DFT results

Task: estimate the GGA-PBEsol result for Pb4Zn3Se7 [R3m] (P = 1 GPa).
Answer: lattice parameter a 4.008 Å, lattice constant c 70.54 Å, density ρ 8.007 g/cm^3, ⟨d_NN⟩ 2.812 Å, shortest Pb–neighbor distance in the first coordination shell 2.977 Å and longest Pb–X distance (X = first-shell neighbor) 3.019 Å

Task: estimate the r²SCAN result for Co2AuSn4 [R-3m].
Answer: lattice parameter a 4.159 Å, lattice constant c 27.12 Å, density ρ 9.684 g/cm^3, ⟨d_NN⟩ 2.618 Å, shortest Sn–neighbor distance in the first coordination shell 2.588 Å and longest Sn–X distance (X = first-shell neighbor) 3.176 Å

Task: estimate the GGA-PBEsol result for Ba3Y4O9 [R3] (under biaxial strain of +1.2% in the (0001) plane).
Answer: lattice parameter a 6.119 Å, lattice constant c 25.11 Å, density ρ 5.579 g/cm^3, ⟨d_NN⟩ 2.307 Å, shortest Y–neighbor distance in the first coordination shell 2.205 Å and longest Y–X distance (X = first-shell neighbor) 2.433 Å
Experiment gives unstrained Ba3Y4O9 (R3) a = 6.11, c = 25.187 Å (293 K, X-ray and neutron powder diffraction).

Q: What does HSE give for InGa3Al4As8 [C2]?
A: The lattice parameter a is 11.45 Å, the unit-cell edge length b is 11.46 Å, the lattice constant c is 8.101 Å, the density ρ is 4.549 g/cm^3, the ⟨d_NN⟩ is 2.467 Å and the angle β between the conventional lattice vectors a and c is 134.9 degrees.

Q: What does r²SCAN give for NiAgPd2In2 [P3m1] (under biaxial strain of -2% in the (11-20) plane)?
A: The lattice parameter a is 4.446 Å, the lattice constant c is 5.456 Å, the density ρ is 10.62 g/cm^3, the ⟨d_NN⟩ is 2.649 Å, the shortest Ag–neighbor distance in the first coordination shell is 2.687 Å and the longest Ag–X distance (X = first-shell neighbor) is 3.155 Å.

Task: estimate the r²SCAN result for hexagonal Laves phase Mn2Co3Ge (under biaxial strain of -1% in the (11-20) plane).
Answer: lattice parameter a 4.742 Å, lattice constant c 7.715 Å, density ρ 7.877 g/cm^3, ⟨d_NN⟩ 2.450 Å, shortest Mn–neighbor distance in the first coordination shell 2.747 Å and longest Mn–X distance (X = first-shell neighbor) 2.957 Å
In the lab, unstrained Mn2Co3Ge (P63/mmc) shows a = 4.803, c = 7.739 Å (X-ray diffraction).

Task: estimate the r²SCAN result for InGa3N3Sb [Cm].
Answer: lattice parameter a 15.10 Å, unit-cell edge length b 3.408 Å, lattice constant c 6.316 Å, density ρ 5.417 g/cm^3, ⟨d_NN⟩ 2.021 Å and angle β between the conventional lattice vectors a and c 113.1 degrees

Task: estimate the r²SCAN result for Nb3Mo2Ru [Cmmm] (under biaxial strain of +1.5% in the (001) plane).
Answer: lattice parameter a 4.586 Å, unit-cell edge length b 13.79 Å, lattice constant c 6.338 Å, density ρ 9.470 g/cm^3, ⟨d_NN⟩ 2.780 Å and shortest Ru–neighbor distance in the first coordination shell 2.783 Å

Q: What does r²SCAN give for Ni2CuAuSe8 [C2/m]?
A: The lattice parameter a is 9.759 Å, the unit-cell edge length b is 7.295 Å, the lattice constant c is 8.407 Å, the density ρ is 6.772 g/cm^3, the ⟨d_NN⟩ is 2.402 Å and the angle β between the conventional lattice vectors a and c is 124.2 degrees.

Task: estimate the r²SCAN result for NbCo2NiSi5 [P3m1] (uniaxially strained by +1.5% along [1-100]).
Answer: lattice parameter a 3.867 Å, lattice constant c 9.488 Å, density ρ 5.594 g/cm^3, ⟨d_NN⟩ 2.317 Å, shortest Si–neighbor distance in the first coordination shell 2.274 Å and longest Si–X distance (X = first-shell neighbor) 2.802 Å

Task: estimate the r²SCAN result for NbRu5Al4 [P4/mmm].
Answer: lattice parameter a 3.045 Å, lattice constant c 14.94 Å, density ρ 8.466 g/cm^3, ⟨d_NN⟩ 2.604 Å, shortest Al–neighbor distance in the first coordination shell 2.564 Å and longest Al–X distance (X = first-shell neighbor) 3.125 Å

Q: What does r²SCAN give for HfZr6In [Amm2] (-1.6% uniaxial strain along [001])?
A: The lattice parameter a is 9.026 Å, the unit-cell edge length b is 6.402 Å, the lattice constant c is 18.89 Å, the density ρ is 7.674 g/cm^3, the ⟨d_NN⟩ is 3.122 Å and the shortest Zr–neighbor distance in the first coordination shell is 3.064 Å.

Q: What does HSE give for LiZrRhPb [F-43m]?
A: The lattice parameter a is 6.493 Å, the density ρ is 9.907 g/cm^3 and the ⟨d_NN⟩ is 2.812 Å.

Q: What does HSE give for Al3BAs3Sb [Amm2] (uniaxially strained by -3% along [001])?
A: The lattice parameter a is 3.963 Å, the unit-cell edge length b is 7.957 Å, the lattice constant c is 10.92 Å, the density ρ is 4.228 g/cm^3, the ⟨d_NN⟩ is 2.292 Å and the shortest Sb–neighbor distance in the first coordination shell is 2.356 Å.

Task: estimate the r²SCAN result for TiMo2Si3Ge3 [C2] (uniaxially strained by +2.4% along [010]).
Answer: lattice parameter a 4.767 Å, unit-cell edge length b 8.435 Å, lattice constant c 6.538 Å, density ρ 6.846 g/cm^3, ⟨d_NN⟩ 2.560 Å and shortest Si–neighbor distance in the first coordination shell 2.547 Å

Task: estimate the r²SCAN result for Nb11Ru [Immm].
Answer: lattice parameter a 4.671 Å, unit-cell edge length b 6.556 Å, lattice constant c 13.72 Å, density ρ 8.877 g/cm^3, ⟨d_NN⟩ 2.787 Å and shortest Nb–neighbor distance in the first coordination shell 2.767 Å